With PET-OMat-S (machine-learned potential), we obtain for neutral zinc on the yttrium site (Zn_{Y}) (site 3 of 3) in tetragonal Y6ZnGeN8 (space group P-42m) (32-atom supercell, elemental reference states) a defect formation energy of 4.52 eV.

Calculations on cubic Pd2AgTe4 (space group Fd-3m) with r2SCAN yield a lattice constant a of 11.47 Å.

With MACE-MPA-0 (machine-learned potential), we obtain for CdGa2SnO6 (space group C2/c) (remark: without LO-TO splitting) a top optical phonon of 707 cm-1.

With LDA, we obtain for tetragonal Y2HfGa2 (space group P4/mbm) (remark: doubtful: it includes the strain energy of another functional's geometry) an energy of formation of -0.46 eV/atom.

Calculations on triclinic Cs2SbSnH (space group P-1) with PBEsol yield a lattice constant a of 4.512 Å, a lattice constant b of 7.326 Å and a lattice constant c of 11.50 Å.

With r2SCAN, we obtain for an arsenic atom occupying a germanium lattice site (As_{Ge}) in lithium niobate-type ZnGeO3 (substituted fraction x = 1/8) a lattice constant a of 5.033 Å, a lattice constant c of 13.17 Å, a mean distance from the doped site to its 6 nearest neighbours of 1.981 Å and a change in volume per atom of 1.625 %.

With r2SCAN, we obtain for Mg substituting for Ta in Ta3Sn (space group Pm-3n) (1 in 24) a lattice constant a of 5.298 Å, a mean distance from the doped site to its 14 nearest neighbours of 3.119 Å and a change in volume per atom of 0.305 %.

With r2SCAN, we obtain for an isolated sheet of trigonal InGeTe3 (space group P-31m) (layer count 4) a calculated smallest direct gap of 0.871 eV.

With LDA, we obtain for a bismuth atom occupying an arsenic lattice site (Bi_{As}) in cubic BAs (space group F-43m) (substituted fraction x = 1/27) a calculated widest gap near the Fermi level of 1.062 eV and a calculated gap between filled and empty levels of 1.062 eV. Experimentally, undoped BAs (cubic (zinc blende), F-43m) has a band gap of 1.82 eV (single crystal, 300 K, UV-visible absorption).

With PET-MAD-S 1.6 (machine-learned potential), we obtain for tetragonal CaLa4Te5 (space group I4/mmm) a bulk modulus of 53 GPa.

Calculations on the (11-20) surface of RuCo3 (space group P-6m2) (5.1 Å film) with r2SCAN yield a net moment of 1.65 μB/atom.

Calculations on the (110) surface of ZrSnS4 (space group Imma) (5.1 Å film) with optB88-vdW yield an electron affinity of 5.09 eV.

With SG4, we obtain for neutral copper on the zinc site (Cu_{Zn}) in tetragonal La4CuZn (space group P4/mmm) (24-atom supercell, elemental reference states) (remark: doubtful: it includes the strain energy of another functional's geometry) a defect formation energy of 0.50 eV.

Calculations on a monoclinic Ba3Sr(100) slab (space group C2/m) (film thickness 9.2 Å) with vdW-DF yield a calculated band gap of 0.00 eV.

With PET-MAD-S 1.6 (machine-learned potential), we obtain for the (11-20) surface of La6Ag2Zn (space group P-3m1) (10.9 Å film) a surface energy of 0.70 J/m2.

Calculations on a tetragonal BaMn2PAs(100) slab (space group I4mm) (film thickness 3.8 Å) with r2SCAN yield a net moment of 1.33 μB/atom.

With HSE06, we obtain for a neutral lead vacancy defect (Vac_{Pb}) (site 2 of 4) in triclinic Pb4Cd3S5Te2 (space group P1) (28-atom supercell, elemental reference states) (remark: doubtful: it includes the strain energy of another functional's geometry) a defect formation energy of 1.96 eV.

With HISS, we obtain for orthorhombic V4NiGa (space group Cmmm) a calculated band gap of 0.00 eV.

Calculations on a neutral palladium vacancy defect (Vac_{Pd}) (site 3 of 3) in tetragonal La2ScPd4Si3 (space group P-4m2) (30-atom supercell, elemental reference states) with r²SCAN+SOC (remark: doubtful: it includes the strain energy of another functional's geometry) yield a defect formation energy of 2.18 eV.

With r2SCAN, we obtain for a neutral manganese vacancy defect (Vac_{Mn}) in rhombohedral Ca3MnNiO6 (space group R-3c) (44 atoms/cell) (remark: not the ground state) a calculated gap between filled and empty levels of 0.000 eV.

Calculations on Li substituting for Mg (site 1 of 2) in Mg2MoInO6 (space group R3) (1 in 8) with r²SCAN+D3(BJ)-ATM yield a net spin moment of the cell of 3 μB and a largest spin moment on one atom of 0.519 μB.

Calculations on a tetragonal Li2TlAsS4(100) slab (space group I-42m) (film thickness 9.9 Å) with HSE06 yield an ionization energy of 6.54 eV.

Calculations on tetragonal TaTi2WMo2 (space group P4/mmm) with EAM (force field) yield a shear modulus (Hill average) of 90.37 GPa, a Young's modulus (Hill average) of 238.1 GPa, an elastic constant C11 of 311.3 GPa, an elastic constant C12 of 172.4 GPa, an elastic constant C13 of 170.6 GPa and an elastic constant C33 of 305.6 GPa.

With r2SCAN, we obtain for a neutral O interstitial in MoIr2Al8 (space group Immm) (44-atom cell) a density of states within about 0.4 eV of the Fermi level of 0.228 states/eV per atom.

With optB88-vdW, we obtain for a hexagonal TaNb3C2N2(11-20) slab (space group P-6m2) (film thickness 4.5 Å) a work function of 4.22 eV.

With MS-PBEl, we obtain for triclinic Mo2V2S7Se (space group P1) a density of states within about 0.4 eV of the Fermi level of 0.506 states/eV per atom.

With SCAN+rVV10, we obtain for monoclinic SrSnS2 (space group P2_1/m) a calculated band gap of 0.56 eV.

Calculations on pyrite-type GeN2 with MN15 yield a calculated widest gap near the Fermi level of 6.157 eV and a calculated gap between filled and empty levels of 6.157 eV.

Calculations on an orthorhombic SrMgSn(100) slab (space group Pnma) (film thickness 4.0 Å) with PBEsol yield a surface energy of 0.84 J/m2.

With HISS, we obtain for the (101) surface of Zr4In2N (space group I41/amd) (8.7 Å film) (remark: doubtful: it includes the strain energy of another functional's geometry) a surface energy of 1.86 J/m2.

With HSE06, we obtain for Ir7Cu (space group Fm-3m) a density of states within about 0.4 eV of the Fermi level of 0.831 states/eV per atom.

With HSE06, we obtain for tetragonal Ta5Mn4Fe (space group P4/mmm) (remark: doubtful) a density of states within about 0.2 eV of the Fermi level of 0.225 states/eV per atom.